formula	symmetry	system	theory	remark	result	experiment
Sr2SiO4	I4/mmm	-	SevenNet-l3i5 (machine-learned potential)	-	C44 67.97 GPa; Poisson's ratio from the Hill-averaged bulk and shear moduli 0.268; polycrystalline P-wave velocity 6.633 km/s; S-wave velocity of the polycrystalline material 3.734 km/s; Debye temperature from elastic constants 534.8 K	-
CsKLi2Te2	P4mm	-	HSEsol	-	calculated energy band gap 2.95 eV	-
Pb3ZnS3Te	Pm	-	SevenNet-0 (machine-learned potential)	without LO-TO splitting	maximum zone-center phonon frequency (no LO-TO splitting) 226 cm^-1	-
Zr₃Pt₂LiZn₃	P6̄2m	-	HISS	-	calculated energy band gap 0.00 eV	-
LuCuCd	P6₃/mmc	-	hybrid DFT (HSE06)	without LO-TO splitting	maximum zone-center phonon frequency (no LO-TO splitting) 170 cm^-1	-
Mg3Mn3Se4Te2	P3m1	+1% biaxial strain in the (0001) plane	AM05+U	not the ground state	net magnetization 1.25 μ_B/atom	-
Sr₃Se₂Te	P3̄m1	-	DFT (LDA)	-	E_f -1.99 eV per atom	-
AgGa₅Te₈	P4̄2m	-	r2SCAN+rVV10	doubtful: it includes the strain energy of another functional's geometry	E_f -0.35 eV per atom	-
Cu₂TlGaSe₄	I4̄2m	-	DFT (PBEsol)	-	VRH shear modulus G 23.02 GPa; VRH Young's modulus 61.54 GPa; C11 82.30 GPa; C12 52.84 GPa; C13 54.08 GPa; C33 79.35 GPa	-
Ti2N	Pnnm	on the lattice of Hf2N	SevenNet-0 (machine-learned potential)	-	lowest zone-centre optic mode frequency (negative when imaginary) 103.4 cm^-1	-
FeCuC₅N₆O	I4mm	biaxially strained by -2.4% in the (001) plane	PBEsol+U+SOC	-	net magnetization 0.07 μ_B/atom	-
ordered AlP₀.₂₅As₀.₇₅	R3m	-	GW (G₀W₀@r2SCAN)	-	calculated min. direct gap 3.040 eV	-
AlSnO₃	P3̄1m	-	HSE06+BSE	-	refractive index n at 589 nm with electron-hole interaction 2.086	-
NiSi	P63/mmc	-	BEEF-vdW	-	volume 15.7 Å^3/atom	NiSi (Pnma): volume 12.10 Å³/atom (diffraction)
Sc₂VAlN	P4/mmm	-	MS2	-	E_f -0.94 eV per atom	-
Sr₂NiAuP₂	P6̄m2	-	WC	-	density of states N(E) averaged over approximately EF ± 0.2 eV 0.427 states/eV per atom	-
SnSi5C6	Pmm2	-	DFT (r2SCAN)	-	E_f -0.13 eV per atom	-
CsRbO₂Cl	Cm	-	DFT (PBEsol)	-	volume 28.4 Å^3/atom	-
La₂InFeO₆	R3̄	-	HISS	not the ground state	calculated energy band gap 4.34 eV	-
Rb2LiInF6	Fm-3m	-	DFT (PBEsol)	-	static εr 8.8	-
AuCuIn₂O₄	P6̄m2	under an applied pressure of 4 GPa	DFT (PBEsol)	doubtful: the gap is so narrow that the bands may be crossed or inverted	calculated energy band gap 0.07 eV	-
In4P3As	Pmm2	-	PET-OMat-S (machine-learned potential)	-	volume 27.2 Å^3/atom	-
MnFe₂Ni	I4/mmm	biaxially strained by -1% in the (001) plane	DFT (r2SCAN)	doubtful: it relaxed to a cell whose proportions differ from the given one's by over 8%	net magnetization 2.42 μ_B/atom	-
HfTiGeSi₃	C2	-	DFT (r2SCAN)	-	E_f -0.44 eV per atom	-